{"compound": "Ho5Tm3Ir2Al2", "space_group": "F-43m", "method": "r²SCAN", "remark": "4f moments left out", "net magnetization [μB/atom]": 0.00}
{"compound": "ordered Cd0.125Zn0.875P2", "space_group": "C2", "method": "r²SCAN", "volume per atom [Å3/atom]": 20.1}
{"compound": "BiO2", "space_group": "Pbcn", "measured": "BiO2 (C2/c): band gap 2.0 eV (powder)", "method": "G0W0 with spin-orbit coupling", "calculated electronic band gap [eV]": 2.49}
{"compound": "RePt", "space_group": "R-3m", "method": "r²SCAN", "density [g/cc]": 21.38, "energy relative to competing phases [meV atom⁻¹]": 208, "cohesive energy per atom [eV per atom]": 6.61, "density of states at the Fermi energy [per eV per atom]": 0.65}
{"compound": "K40Cu7SbO16Se8", "space_group": "Fmm2", "method": "HSEsol", "net magnetization [μB/atom]": 0.00}
{"compound": "Y2Ni2O7", "space_group": "Fd-3m", "method": "r²SCAN", "G-modulus [GPa]": 116, "E-modulus [GPa]": 294}
{"compound": "CaHfN2", "space_group": "P63mc", "method": "r²SCAN", "net magnetization [μB/atom]": 0.00}
{"compound": "KBa2NbO4(O2)", "space_group": "Pnma", "method": "r²SCAN", "density [g/cc]": 4.38, "energy relative to competing phases [meV atom⁻¹]": 52, "cohesive energy per atom [eV per atom]": 5.43}
{"compound": "Ba2Sr(O2)3", "space_group": "C2/m", "method": "r²SCAN", "G-modulus [GPa]": 42, "E-modulus [GPa]": 107}
{"compound": "Pd3B (111)", "space_group": "Cmcm", "method": "r²SCAN", "surface energy σ [J/m^2]": 1.28}
{"compound": "Cs3VSe4", "space_group": "Pnma", "method": "r²SCAN+rVV10", "B_0 [GPa]": 17}
{"compound": "monoclinic TlInS2", "method": "r²SCAN+rVV10", "net magnetization [μB/atom]": 0.00}
{"compound": "Gd4GaTe3 (10-1)", "space_group": "P2/c", "method": "r²SCAN", "remark": "on (10−1), with the saddle 0.07 eV below the gas", "NH3 dissociation barrier starting from the gas-phase molecule at the r2SCAN level [eV]": 0.00}
{"compound": "Li2CaMg2HfN4", "space_group": "P-3m1", "method": "r²SCAN+rVV10", "enthalpy of formation [eV per atom]": -1.16}
{"compound": "AlSb2 (010)", "space_group": "Cmc21", "method": "r²SCAN+rVV10", "surface energy σ [J/m^2]": 0.17}
{"compound": "La3Nb4C7", "space_group": "Immm", "method": "r²SCAN", "enthalpy of formation [eV per atom]": -0.44}
{"compound": "fergusonite LuTaO4", "space_group": "C2/c", "method": "r²SCAN", "net magnetization [μB/atom]": 0.00}
{"compound": "B2 RhAl", "measured": "formation enthalpy -212.7 kJ/mol (powder, direct synthesis calorimetry)", "method": "r²SCAN", "enthalpy of formation [eV per atom]": -1.17}
{"compound": "PrCo2Al", "space_group": "Pmma", "method": "r²SCAN", "remark": "4f moments left out; the magnetic order is undecided", "largest atomic magnetic moment [μB]": 1.97, "net magnetization [T]": 0.57, "absolute spin polarisation at the Fermi level [%]": 1, "energy gain of the FM state over the most stable alternative spin configuration [meV per magnetic atom]": 4}
{"compound": "Nb3Ag (001)", "space_group": "C2/m", "method": "the study of adsorption in HSE06 (starting from r²SCAN's structures)", "E_ad of O using HSE06 [eV]": 2.32}
{"compound": "CuZnRhO3", "space_group": "R3m", "method": "HSE06", "calculated smallest direct band-gap energy E_g,dir [eV]": 3.33, "calculated band gap including spin-orbit coupling [eV]": 2.72, "density [g/cc]": 6.57, "energy relative to competing phases [meV atom⁻¹]": 14}
{"compound": "Mg9S8Cl14", "space_group": "P-1", "method": "r²SCAN", "density [g/cc]": 1.99, "energy relative to competing phases [meV atom⁻¹]": 70, "cohesive energy per atom [eV per atom]": 3.46}
{"compound": "YHfRe4", "space_group": "P63mc", "method": "r²SCAN", "net magnetization [μB/atom]": 0.00}
{"compound": "Rb3AlO3", "space_group": "C2/m", "method": "the Bethe-Salpeter equation (on r²SCAN's bands)", "lowest singlet exciton binding energy from the Bethe–Salpeter equation [eV]": 0.716, "first bright exciton energy above S_1 [meV]": 607, "energy difference ΔE between the first non-dark singlet state and the lowest singlet state [meV]": 80, "total oscillator strength density of the lowest-lying bright exciton [per nm³]": 0.64, "oscillator strength f of the lowest-energy bright exciton, maximized over light polarization [per nm³]": 1.9, "exciton singlet–triplet splitting [meV]": 69.5}